In experiments on C (Fd-3m), the volume is 5.67 Å³/atom (313 K, diffraction). Within LDA, bct C [I4/mmm] is found to have a volume of 5.8 Å³ per atom.